DFT results

| crystal | space group | system | experimental value | theory | result |
|---|---|---|---|---|---|
| tetragonal Sr8TiSb | P4/nmm, #129 | - | - | r2SCAN meta-GGA | formation energy -0.22 eV/atom |
| trigonal La4O5Te | P-3m1, #164 | - | - | r2SCAN meta-GGA | formation energy -3.43 eV/atom |
| R-phase BFO | - | - | volume 12.48 Å³/atom (diffraction) | r2SCANh | volume 12.4 Å³/atom |
| monoclinic MgCdZn2Te4 | Cm, #8 | carriers: both | - | HSE06 hybrid DFT | electron mass in HSE06, in the lightest direction 0.13 mₑ; electron mass in HSE06, in the heaviest direction 0.17 mₑ; assured density-of-states mass of the electrons in HSE06 0.13 mₑ; complexity factor of the electrons in HSE06 0.9; assured complexity factor of the electrons in HSE06 0.9; least vertical distance from the electrons' band to the next, near its edge, in HSE06 1.02 eV |
| rhombohedral NaScTi2O6 | R3, #146 | - | - | PBE0 | calculated band gap 5.98 eV |
| rhombohedral ZnGa6 | R-3, #148 | - | - | r2SCAN meta-GGA | density 6.52 g/cm³; cohesive energy 2.49 eV/atom; states at Fermi level 0.362 per eV per atom |
| cubic Ni6GeO8 | Fm-3m, #225 | - | - | r2SCAN+U+rVV10 | volume 9.6 Å³/atom |
| monoclinic CoGeTe | P2_1/c, #14 | - | - | r2SCAN+rVV10 | bulk modulus 115 GPa |
| DyZnGa | P-6m2 | - | - | r2SCAN meta-GGA | shear modulus 65 GPa; Young's modulus 155 GPa |
| monoclinic MgV2O6 (magnesium metavanadate) | C2/c, #15 | temperature: 300 | - | Boltzmann equation in PET-MAD, on a structure that the potential relaxed and DFT didn't | mean lattice thermal conductivity at 300 K by the Boltzmann equation in a learned potential 1.38 W/(m K); lattice thermal conductivity in its best direction at 300 K by the Boltzmann equation in a learned potential 1.50 W/(m K); lattice thermal conductivity in its worst direction at 300 K by the Boltzmann equation in a learned potential 1.29 W/(m K); ratio of the best direction's lattice thermal conductivity to the worst's at 300 K by the Boltzmann equation in a learned potential 1.17; mean lattice thermal conductivity with one isotope of each element at 300 K by the Boltzmann equation in a learned potential 1.38 W/(m K); mean width of the phonons, as a share of their frequency, at 300 K by the Boltzmann equation in a learned potential 4.72 % |
| β1-NiZn | P4/mmm | - | - | r2SCAN meta-GGA | shear modulus 71 GPa; Young's modulus 186 GPa |
| tetragonal ScWOF5 | I4/m, #87 | - | - | r2SCAN+U | largest atomic moment 1.42 μB; magnetisation 0.00 T; lead of parallel spins over the best other order -1 meV per magnetic atom |
| monoclinic Ge3P5 | C2/m, #12 | temperature: 300 | - | HSE06 hybrid DFT | lattice thermal conductivity along c at 300 K by the Boltzmann equation in HSE06 3.64 W/(m K) |
| ZnGa2SnP4 | I-42m | - | - | r2SCAN meta-GGA | bulk modulus 80 GPa |
| orthorhombic CdSiSe2S | C222_1, #20 | - | - | r2SCAN meta-GGA | volume 26.6 Å³/atom |
| CsTi2SbO6 | P-3 | - | - | r2SCAN with the gap of HSE06, with independent particles | film's extinction coefficient k at 193 nm 1.20; film's refractive index n at 193 nm 2.11 |